AgCu2Sn (Pmn21), (100) surface, 6.7 Å film
functional: DFT-PBEsol
density of electronic states g(E) within roughly 0.2 eV on either side of the Fermi level: 0.379 states/eV per atom

CdZnSSe(11-20) surface (No. 156), 4.1 Å film
functional: HSE06@PBE
E_vac − E_VBM: 6.85 eV

Pd2BiSb(11-20) surface (No. 187), 6.3 Å film
functional: r²SCAN+rVV10
calculated energy band gap: 0.00 eV

Al4InGaTe3Se3, sheet
functional: DFT-r2SCAN
alloy formation energy referenced to the corresponding In5GaTe3Se3 and Al5GaTe3Se3 sheets: -5.467 meV/atom

LuAl3O6 (No. 146), mercury atom occupying a lutetium lattice site, 1 in 4
functional: DFT-r2SCAN
unit-cell parameter a: 4.998 angstrom
c-axis lattice parameter: 13.26 angstrom
⟨d⟩ from the doped site to its 6 NNs: 2.306 angstrom
change in average atomic volume: 0.544 %

hafnium germanate (No. 88)
functional: SevenNet-l3i5+D3(BJ) (machine-learned potential)
volume per atom: 10.4 Å^3/atom
lab value: volume = 10.34 Å³/atom (diffraction)

germanium(II) selenide, sheet, under -1% of biaxial strain in its plane
functional: PBE+D3(BJ)
remark: doubtful
E_vac − E_VBM: 5.32 eV

sodium bismuth disulfide (No. 141)
functional: MACE-MPA-0 (machine-learned potential)
E_form: -0.74 eV/atom

wurtzite aluminium nitride(10-10) surface (No. 186), 13.5 Å film
functional: vdW-DF-cx
E_vac − E_VBM: 5.68 eV
lab value: AlN (P63mc): ionisation energy = 9.5 eV (air-exposed epitaxial film, unchanged after sputter and anneal, synchrotron ARUPS)

elemental tantalum(110) surface (No. 229), 7.0 Å film
functional: DFT-PBEsol
E_surf: 2.62 J/m²
lab value: Ta (bcc, Im-3m): mean surface energy = 2.9 J/m² (value for 0 K)

LaSO(110) surface (No. 64), 5.4 Å film
functional: DFT-r2SCAN
E_surf: 0.96 J/m²

AgTlSe2 (R3m), (11-20) surface, 4.3 Å film
functional: DFT-PBEsol
E_surf: 0.21 J/m²

trilithium nitride(11-20) surface (No. 191), 12.6 Å film
functional: HSE06@PBE
E_vac − E_VBM: 4.38 eV

Al8AsP3Sb4 (No. 160)
functional: PBE+D3(BJ)
hole effective mass (harmonic mean over directions): 0.227 m_0

CoPtRhCuAl8 (No. 65)
functional: SCAN
density of electronic states g(E) within roughly 0.4 eV on either side of the Fermi level: 0.395 states/eV per atom

sodium yttrium tetrafluoride, (11-20) film, about 8 Å thick ({110} on the underlying cubic axes), with Sc for the outermost Y
functional: DFT-PBE
E_vac − E_VBM: 8.13 eV

MgZn4S3O2 (No. 44)
functional: DFT-PBEsol
remark: doubtful
static dielectric constant κ: 10.1

Ni3Sn (No. 194), neutral antisite nickel on the tin sublattice, 24-atom cell
functional: DFT-PBE
net spin magnetic moment per cell: 1.751 μ_B
maximum atom-resolved spin moment: 0.590 μ_B

zinc aluminate spinel (No. 227), neutral vacancy on the oxygen sublattice, 28-atom cell, from the pure elements
functional: DFT-r2SCAN
formation energy E_f: 6.35 eV

RhCo2 (No. 164)
functional: DFT-PBE
lowest zone-centre optic mode frequency (negative when imaginary): 103.5 1/cm

CrMn3Te4(10-10) surface (No. 164), 7.1 Å film
functional: SevenNet-0 (machine-learned potential)
remark: not the ground state
E_surf: 0.33 J/m²

tetragonal strontium nickel tungstate
functional: DFT-HSE06
remark: not the ground state
calculated energy band gap: 3.92 eV
lab value: band gap = 3.17 eV (powder, diffuse reflectance)

CoNiGeSi(010) surface (No. 26), 17.8 Å film
functional: DFT-PBE
E_surf: 1.88 J/m²

Ga3PAsSb (No. 156)
functional: DFT-PBEsol
bulk modulus B: 65 GPa

YSc2InN4 (I-4m2), (100) surface, 11.6 Å film
functional: HSEsol
calculated smallest direct gap: 1.933 eV

platinum digermanide(010) surface (No. 58), 12.4 Å film
functional: DFT-PBEsol
E_vac − E_F: 4.63 eV

β-InSe (P63/mmc), sheet, 1 layer
functional: PBE+D3(BJ)
cleavage energy E_cl: 0.30 J/m²

TiMo2(010) surface (No. 69), 9.1 Å film
functional: DFT-PBE
average nearest-neighbor distance: 2.689 angstrom
film thickness (nucleus to nucleus): 6.864 angstrom
shortest interatomic distance d_min: 2.646 angstrom

K3AuGe4 (Pmmn), (100) surface, 13.1 Å film
functional: DFT-r2SCAN
conduction band minimum below the vacuum level: 2.37 eV

AgCuBr2 (P3m1), (11-20) surface, 6.3 Å film
functional: DFT-PBE
E_vac − E_VBM: 5.55 eV

Mn3Fe3Sb2P (No. 174)
functional: DFT-PBEsol
remark: doubtful: it relaxed to a cell whose proportions differ from the given one's by over 8%
volume per atom: 13.8 Å^3/atom

tetragonal hafnium dioxide
functional: revPBE
calculated energy band gap: 4.75 eV
lab value: HfO2 (phase not stated): band gap = 5.8 eV (approximate)